First-principles data

| Formula | Space group | System | Method | Result | measured |
|---|---|---|---|---|---|
| elpasolite K2NaAlF6 | - | -1% biaxial strain in the (111) plane | r2SCAN | electron effective mass m* 0.54 m0 | - |
| WSSe | P3m1, trigonal | - | PBE0@PBE | calculated Eg^dir 2.176 eV | WSSe (alloy, P63/mmc): optical gap = 1.77 eV (1 layer, micro-photoluminescence peak) |